First-principles data

* FeAuO2 (R-3m): r2SCAN max. atomic moment 3.86 μ_B, saturation magnetisation μ_0M_s 0.00 T, energy of the lowest non-ferromagnetic order relative to the ferromagnetic state -42 meV per magnetic atom
* RbCr5Te6Se2 (C2/m): r2SCAN max. atomic moment 3.11 μ_B, saturation magnetisation μ_0M_s 0.47 T, energy of the lowest non-ferromagnetic order relative to the ferromagnetic state 7 meV per magnetic atom
* Ce2SbN (R-3m): r2SCAN max. atomic moment 0.78 μ_B, saturation magnetisation μ_0M_s 0.00 T, unsigned degree of spin polarisation at E<sub>F</sub> 0.0 %, energy of the lowest non-ferromagnetic order relative to the ferromagnetic state -4 meV per magnetic atom
* CaMnGa (P4/nmm): r2SCAN max. atomic moment 3.96 μ_B, saturation magnetisation μ_0M_s 0.68 T, unsigned degree of spin polarisation at E<sub>F</sub> 58 %, energy of the lowest non-ferromagnetic order relative to the ferromagnetic state 12 meV per magnetic atom
* ScMnCo4 (F-43m): PBE max. atomic moment 3.59 μ_B, saturation magnetisation μ_0M_s 1.38 T, unsigned degree of spin polarisation at E<sub>F</sub> 78 %, energy of the lowest non-ferromagnetic order relative to the ferromagnetic state 82 meV per magnetic atom
* Rb<sub>2</sub>Mn<sub>5</sub>O<sub>10</sub> (C2/m): r2SCAN max. atomic moment 3.17 μ_B, saturation magnetisation μ_0M_s 0.00 T, energy of the lowest non-ferromagnetic order relative to the ferromagnetic state -16 meV per magnetic atom
* K<sub>3</sub>NdIr<sub>2</sub>O<sub>9</sub> (P6<sub>3</sub>/mmc): r2SCAN (remark: 4f moments left out) max. atomic moment 0.98 μ_B, saturation magnetisation μ_0M_s 0.00 T, energy of the lowest non-ferromagnetic order relative to the ferromagnetic state -160.6 meV per magnetic atom
* Na<sub>2</sub>Fe<sub>2</sub>MoO<sub>5</sub> (P-1): r2SCAN+U max. atomic moment 3.36 μ_B, saturation magnetisation μ_0M_s 0.00 T, energy of the lowest non-ferromagnetic order relative to the ferromagnetic state -11 meV per magnetic atom
* NaMnVO<sub>4</sub> (P-3): r2SCAN+U max. atomic moment 3.99 μ_B, saturation magnetisation μ_0M_s 0.00 T, energy of the lowest non-ferromagnetic order relative to the ferromagnetic state -9.5 meV per magnetic atom
* Ni<sub>2</sub>ZrS<sub>4</sub> (Cmmm): r2SCAN max. atomic moment 1.30 μ_B, saturation magnetisation μ_0M_s 0.00 T, energy of the lowest non-ferromagnetic order relative to the ferromagnetic state -312 meV per magnetic atom
* UGeP (P4/nmm): r2SCAN max. atomic moment 1.75 μ_B, saturation magnetisation μ_0M_s 0.00 T, unsigned degree of spin polarisation at E<sub>F</sub> 0.0 %, energy of the lowest non-ferromagnetic order relative to the ferromagnetic state -13 meV per magnetic atom
* thulium iron silicide (TmFe2Si2) (I4/mmm): PBE (remark: 4f moments left out) max. atomic moment 0.46 μ_B, saturation magnetisation μ_0M_s 0.00 T, unsigned degree of spin polarisation at E<sub>F</sub> 0.0 %, energy of the lowest non-ferromagnetic order relative to the ferromagnetic state -2 meV per magnetic atom
* Gd<sub>5</sub>Ge<sub>3</sub>C (P6<sub>3</sub>/mcm): r2SCAN max. atomic moment 7.21 μ_B, saturation magnetisation μ_0M_s 0.00 T, unsigned degree of spin polarisation at E<sub>F</sub> 0.0 %, energy of the lowest non-ferromagnetic order relative to the ferromagnetic state -5 meV per magnetic atom
* NiCo2Se2 (I4/mmm): r2SCAN max. atomic moment 1.96 μ_B, saturation magnetisation μ_0M_s 0.58 T, unsigned degree of spin polarisation at E<sub>F</sub> 56 %, energy of the lowest non-ferromagnetic order relative to the ferromagnetic state 4.9 meV per magnetic atom
* Gd<sub>3</sub>Ni<sub>2</sub> (Pnma): PBE max. atomic moment 6.97 μ_B, saturation magnetisation μ_0M_s 0.00 T, unsigned degree of spin polarisation at E<sub>F</sub> 0.0 %, energy of the lowest non-ferromagnetic order relative to the ferromagnetic state -5 meV per magnetic atom [experiment: Gd3Ni2 (C2/m): net moment = 4.2 μB/atom (at 5 K, by magnetisation, on a polycrystal)]
* LiFeTiO<sub>4</sub> (Imma): r2SCAN+rVV10 max. atomic moment 3.86 μ_B, saturation magnetisation μ_0M_s 0.00 T, energy of the lowest non-ferromagnetic order relative to the ferromagnetic state -45 meV per magnetic atom [experiment: LiFeTiO4 (spinel, Fd-3m): saturation moment per atom = 0.011 μB (not the sample quenched from 1000 C)]
* MnCrF<sub>4</sub> (I4<sub>1</sub>md): r2SCAN+U max. atomic moment 4.26 μ_B, saturation magnetisation μ_0M_s 0.58 T, energy of the lowest non-ferromagnetic order relative to the ferromagnetic state -4 meV per magnetic atom
* TaCo<sub>4</sub>P<sub>2</sub> (P4<sub>2</sub>/mnm): r2SCAN max. atomic moment 1.18 μ_B, saturation magnetisation μ_0M_s 0.66 T, unsigned degree of spin polarisation at E<sub>F</sub> 58 %, energy of the lowest non-ferromagnetic order relative to the ferromagnetic state 11 meV per magnetic atom
* SrCo2O3 (Cmcm): r2SCAN+U max. atomic moment 2.59 μ_B, saturation magnetisation μ_0M_s 0.00 T, energy of the lowest non-ferromagnetic order relative to the ferromagnetic state -20.6 meV per magnetic atom
* barium monoferrite (BaFe<sub>2</sub>O<sub>4</sub>) (P6<sub>3</sub>22): r2SCAN+rVV10 max. atomic moment 3.43 μ_B, saturation magnetisation μ_0M_s 0.00 T, energy of the lowest non-ferromagnetic order relative to the ferromagnetic state -508 meV per magnetic atom [experiment: BaFe2O4 (gamma, stuffed tridymite, orthorhombic Cmc2_1, Cmc21): ordered moment = 3.74 μB (for Fe, 300 K, neutron powder diffraction)]
* BaMnSbAs (Imm2): r2SCAN+rVV10 max. atomic moment 4.04 μ_B, saturation magnetisation μ_0M_s 0.00 T, energy of the lowest non-ferromagnetic order relative to the ferromagnetic state -396 meV per magnetic atom
* trititanium pentoxide (Ti<sub>3</sub>O<sub>5</sub>) (C2/m): r2SCAN (remark: the magnetic order is undecided) max. atomic moment 0.10 μ_B, unsigned degree of spin polarisation at E<sub>F</sub> 24 %
* distrontium rhodate (Sr<sub>2</sub>RhO<sub>4</sub>) (Cmce): r2SCAN max. atomic moment 0.52 μ_B, saturation magnetisation μ_0M_s 0.12 T, unsigned degree of spin polarisation at E<sub>F</sub> 100 %, energy of the lowest non-ferromagnetic order relative to the ferromagnetic state 1 meV per magnetic atom
* MnNiAs (Pnma): PBE max. atomic moment 3.20 μ_B, saturation magnetisation μ_0M_s 0.00 T, unsigned degree of spin polarisation at E<sub>F</sub> 0.0 %, energy of the lowest non-ferromagnetic order relative to the ferromagnetic state -44 meV per magnetic atom